Formula & Symmetry & Theory & Average volume per atom [Å^3/atom] & expt. \\
\hline
CGe$_{3}$Hf$_{3}$Ta$_{2}$ & No. 193 & DFT (r2SCAN) & 16 & - \\
CrO$_{2}$Rb & No. 166 & DFT-PBE & 13 & - \\
N$_{7}$P$_{4}$Rb & No. 62 & r2SCAN+rVV10 & 12 & - \\
ScNi2CuAu2 & Cm & DFT (r2SCAN) & 14 & - \\
orthorhombic vanadium(III) phosphate & No. 63 & DFT-PBE & 11 & volume = 10.65 Å³/atom (diffraction) \\
CrGaO$_{3}$ & No. 161 & r2SCAN+U & 10 & - \\
CsHfLuO$_{4}$ & No. 11 & DFT (r2SCAN) & 19 & - \\
B$_{2}$O$_{5}$SrZn & No. 5 & DFT-PBE & 12 & - \\